1. Cu3Au-type Ni₃Sn: r2SCAN volume 12.6 Å³/atom; vs experimental value: volume = 13.03 Å³/atom (diffraction)